First-principles data

Experimentally, BiFeO3 (R3c) at ambient pressure has an ordered moment of 3.75 μB (for Fe). We ran DFT (PBEsol) on BiFeO3 (R3m) (at 4 GPa) and found that its mean density of states in a window of roughly ±0.2 eV centred on E_F is 0.578 states/eV per atom, its spin polarization around the Fermi energy is -65.87 % and its max. atomic spin moment m_s is 2.371 Bohr magnetons.

We ran PET-OMat-S (machine-learned potential) on TaAlCSi (R3m) and found that its B_0 is 160 GPa.

We ran PBE+U on ordered Zn0.5Cd0.5CuF4 (Cmme) and found that its directionally averaged hole effective mass (harmonic mean) is 1.663 m_0 and its max. atomic spin moment m_s is 0.778 Bohr magnetons.

When Ni3Co4Fe7 (Pm) is calculated with DFT (PBE) (remark: doubtful: it includes the strain energy of another functional's geometry), the enthalpy of formation is 0.0 eV per atom.

We ran r2SCAN+rVV10 on an isolated sheet of In3SbSe6 and found that its calculated minimum direct energy gap is 1.339 eV.

We ran DFT (PBEsol) on L12 Zn3Nb and found that its enthalpy of formation is -0.2 eV per atom.

We ran DFT (r2SCAN) on ordered Ga0.5Al0.5P0.875Sb0.125 (Pm) (remark: doubtful) and found that its electron effective mass m* is 0.33 m_0.

In experiments on unstrained AlN (hexagonal, P63mc), the band gap is 6.0 eV. We ran HSE06@PBE on wurtzite aluminium nitride (+1.5% biaxial strain in the (0001) plane, other dimensions held) and found that its calculated band gap is 5.2 eV.

When Ce2SbO2 (I4/mmm) is calculated with DFT (PBEsol), the total magnetic moment per atom is 0.2 μB/atom.

We ran DFT (PBEsol) on ordered Sn0.25Ge0.75 (R3m) and found that its average volume per atom is 26 Å³ per atom.

We ran SCAN on Nb4C2PS (P-6m2) (+2.4% biaxial strain in the (0001) plane) and found that its mean density of states in a window of roughly ±0.2 eV centred on E_F is 0.352 states/eV per atom.

Experiment gives PtGe (Pnma) a formation enthalpy of -91 kJ/mol (by direct synthesis calorimetry). When MnP-type platinum monogermanide is calculated with DFT-LDA (remark: doubtful: it includes the strain energy of another functional's geometry), the enthalpy of formation is -0.5 eV per atom.

We ran DFT (PBEsol) on In3GaAsBi3 (Pmm2) and found that its mean density of states in a window of roughly ±0.2 eV centred on E_F is 0.124 states/eV per atom.

We ran DFT-LDA on Sc3Y2N5 (R-3m) (-0.5% biaxial strain in the (0001) plane) and found that its strain energy is 0.906 meV per atom and its mean biaxial stress (tension positive) is -2.246 GPa.

When RuHfSr2O6 (I4/m) (+2.4% uniaxial strain along [110]) is calculated with DFT (PBE), the total magnetic moment per atom is 0.2 μB/atom.

We ran DFT (PBEsol) on CoMnSe (F-43m) and found that its enthalpy of formation is -0.1 eV per atom.

When SnHfO4 (Cmmm) (-0.8% biaxial strain in the (010) plane) is calculated with DFT (PBEsol) (remark: without LO-TO splitting), the top zone-centre optical mode is 778 1/cm.

We ran DFT (PBE) on Fe4Ti4Ge5Sn2 (Fmm2) and found that its total magnetic moment per atom is 0.2 μB/atom.

We ran DFT (PBE) on VTaSe5 (I4mm) and found that its total magnetic moment per atom is 0.1 μB/atom.

When ordered PtGe0.25Si0.75 (Pm) (-2.4% biaxial strain in the (100) plane) is calculated with DFT (PBE), the average volume per atom is 15 Å³ per atom.

When BiGeSbTe4 (I-4m2) is calculated with PET-OMat-S (machine-learned potential), the enthalpy of formation is 0.0 eV per atom.

We ran DFT (PBEsol) on CrMo2TaN4 (P3m1) (at 3 GPa) (remark: doubtful) and found that its mean density of states in a window of roughly ±0.2 eV centred on E_F is 0.392 states/eV per atom.

We ran DFT-LDA on ordered Pb2ZnSe0.5Te2.5 (Pm) (-0.5% uniaxial strain along [100]) and found that its calculated minimum direct energy gap is 0.867 eV.

We ran RPBE on PdPtSi4 (R-3m) (+3% shear strain between [1-100] and [0001]) and found that its mean density of states in a window of roughly ±0.2 eV centred on E_F is 0.441 states/eV per atom.

When ZrBa2O4 (I4/mmm) is measured, the volume is 17.16 Å³/atom (diffraction). We ran DFT (PBE) on K2NiF4-type ZrBa2O4 and found that its average volume per atom is 17 Å³ per atom.

We ran MACE-MPA-0+D3(BJ) (machine-learned potential) on β-GaAlO3 (C2/m) (+3% uniaxial strain along [010]) and found that its average volume per atom is 10 Å³ per atom.

Experiment gives BAs (F-43m) a = 4.776 Å (zincblende, 298 K) and a density of 5.22 g/cm³. When zinc-blende boron monoarsenide is calculated with DFT (PBE), the lattice parameter along the a axis is 4.817 angstrom, the density is 5.096 g/cm³ and the mean nearest-neighbour (NN) spacing is 2.086 angstrom.

We ran DFT (PBEsol) on an isolated sheet of Sc2PCl2I (+1.5% biaxial strain in its plane) and found that its electron affinity is 3.7 eV.

When TaZnO3 (Pm-3m) is calculated with SevenNet-0 (machine-learned potential) (remark: without LO-TO splitting), the top zone-centre optical mode is 508 1/cm.

When Hf4ZrTiSi2O16 (P-4m2) is calculated with DFT-LDA, the average volume per atom is 11 Å³ per atom.

Experimentally, GeBi2Te4 (trigonal, R-3m) has a band gap of 0.19 eV. When GeBi2Te4 (R3m) is calculated with optB88-vdW, the calculated band gap is 0.4 eV.

We ran DFT-LDA on ZnSiN2 (R-3m) and found that its elastic constant C13 is 107.7 GPa, its elastic constant C33 is 531.2 GPa, its elastic constant C44 is 65.52 GPa, its ν_H is 0.288, its polycrystalline longitudinal sound velocity is 8.519 km s⁻¹ and its isotropic aggregate V_S is 4.652 km s⁻¹.